Simulation summary

SbGa3N4 [Pm, no. 6] / DFT-PBE / volume: 13 Å³ per atom
ordered Na0.75Li0.25S [P-6m2, no. 187], uniaxially strained by -3% along [0001] / DFT-PBE / volume: 21 Å³ per atom
Pb2ZrTiO6 [Fm-3m, no. 225] / DFT-PBEsol / volume: 13 Å³ per atom
TaNiSi2 [I4/mmm, no. 139], under an applied pressure of 2.5 GPa / MACE-MPA-0 (machine-learned potential) / volume: 13 Å³ per atom
Cs2SnGeCl6 [P4/mmm, no. 123], under an applied pressure of 8 GPa / DFT-PBEsol / volume: 26 Å³ per atom
cubic SrTiO3, biaxially strained by -3% in the (111) plane / DFT-PBEsol / volume: 11 Å³ per atom [experimental value: unstrained SrTiO3 (Pm-3m): volume 11.91 Å³/atom (diffraction)]
CuBiSbCl [R3m, no. 160], under an applied pressure of 1 GPa / PET-OMat-S (machine-learned potential) / volume: 30 Å³ per atom
B3As2Sb [Imm2, no. 44], chemically ordered, Imm2 / PET-MAD-S 1.6 (machine-learned potential) / volume: 15 Å³ per atom
ordered In0.5Ga0.5O [R3m, no. 160] / DFT-PBEsol / volume: 16 Å³ per atom
NbSSe [P3m1, no. 156], biaxially strained by +1.6% in the (0001) plane / PBE+D3(BJ) / volume: 20 Å³ per atom
CaCu5 [P6/mmm, no. 191], biaxially strained by +0.5% in the (11-20) plane / DFT-PBEsol / volume: 14 Å³ per atom
SnCdZnO3 [Imm2, no. 44] / DFT-PBE / volume: 16 Å³ per atom
Al [Im-3m, no. 229] / rev-vdW-DF2 / volume: 17 Å³ per atom [experimental value: Al (Fm-3m): volume 16.41 Å³/atom (diffraction)]
SnSi3O8 [C2/m], -1% biaxial strain in the (010) plane / rigid-ion Morse (force field) / volume: 9 Å³ per atom
TaNbO5 [Pmmm, no. 47] / SevenNet-l3i5 (machine-learned potential) / volume: 14 Å³ per atom
BaSrTi2O6 [P4/mmm, no. 123], under an applied pressure of 1.5 GPa / rev-vdW-DF2 / volume: 12 Å³ per atom
Li2CuF4 [P21/c, no. 14] / DFT (r2SCAN) / volume: 10 Å³ per atom
MgZnO2 [P3m1], +3% biaxial strain in the (0001) plane / SevenNet-l3i5 (machine-learned potential) / volume: 13 Å³ per atom
Sc5GaN6 [C2/m, no. 12] / SevenNet-0 (machine-learned potential) / volume: 11 Å³ per atom
AgPb2 [P6/mmm, no. 191] / DFT-PBE / volume: 28 Å³ per atom
GaAlBi2 [P-4m2] / DFT (r2SCAN) / volume: 32 Å³ per atom
NaGaO2 [P4/mmm, no. 123] / MACE-MPA-0 (machine-learned potential) / volume: 10 Å³ per atom [experimental value: NaGaO2 (Pna21): volume 13.12 Å³/atom (diffraction)]
ordered Sn0.1875Ge0.8125 [P3m1, no. 156] / PET-OMat-S (machine-learned potential) / volume: 26 Å³ per atom
MoIr [P-3m1, no. 164] / DFT (r2SCAN) / volume: 15 Å³ per atom [experimental value: MoIr (Pmma): volume 14.64 Å³/atom (diffraction)]